DFT results

When Ga replacing Zn (GaZn) in Cu2 Sb4 Sr3 Zn2 in P-3m1, No. 164 (1 of 6 replaced) is calculated with r²SCAN, the lattice parameter a is 4.532 Å, the unit-cell parameter c is 16.52 Å, the mean dopant–neighbour distance over the 4 closest atoms is 2.757 Å and the volumetric strain based on volume per atom is 0.443 %. When a neutral missing Ni atom (VNi) in Bi4 Hf1 Ni4 Zr2 in Fmm2, No. 42 (supercell size: 33 atoms, reference: pure elements) is calculated with PET-OMat-S+D3(BJ) (machine-learned potential), the formation energy is 1.15 eV. When Ag replacing Li (AgLi) (3-fold site) in anticotunnite lithium oxide (1 of 32 replaced) is calculated with TASK, the computed width of the largest electronic gap close to E_F is 5.113 eV and the computed gap between the highest occupied and lowest unoccupied levels is 5.113 eV. In experiments on undoped Li2O (Fm-3m), the optical gap is 6.6 eV (optical absorption). When a (110) film of In1 Ni1 Pd1 Y1 (approximately 9 Å thick, with Sn on the outermost In sites) is calculated with HSE, the work function is 3.22 eV. We ran HSE on a neutral missing S atom (VS) (site 4 of 6) in Cd2 Hg1 S3 in Cm, No. 8 (cell size N_atoms = 36) and found that its computed width of the largest electronic gap close to E_F is 2.128 eV and its computed gap between the highest occupied and lowest unoccupied levels is 2.128 eV. When a neutral P vacancy in SrCaZnPAs in Cmc21 (30-atom cell, from the pure elements) is calculated with AM05 (remark: doubtful: it includes the strain energy of another functional's geometry), the formation energy is 3.75 eV. We ran r2SCAN+SOC on the (110) surface of VPd3Cu2 in P4/mmm (11.6 Å film) and found that its work function is 4.75 eV. We ran MACE-MPA-0 (machine-learned potential) on a neutral O vacancy (3-fold site) in Hf2ZrTiO8 in P-42m (24-atom cell, from the pure elements) and found that its formation energy is 5.19 eV. We ran r²SCAN on Ti2MnPt2CuAl2 in P-4m2 and found that its lattice parameter a is 4.280 Å and its unit-cell parameter c is 6.097 Å. When a (100)-oriented surface of F5 K2 Na1 O1 Ti1 in I4mm, No. 107 (t_film = 5.9 Å) is calculated with HSE, the electron affinity (EA) is 1.44 eV. We ran DD-RSH-CAM on Hf1 N2 Zn1 in I-42d, No. 122 and found that its computed width of the largest electronic gap close to E_F is 3.748 eV and its computed gap between the highest occupied and lowest unoccupied levels is 3.748 eV. We ran GGA-PBEsol on a (110) film of Cu1 Ga1 Ir1 V1 (≈10-Å-thick layer) and found that its work function is 4.81 eV.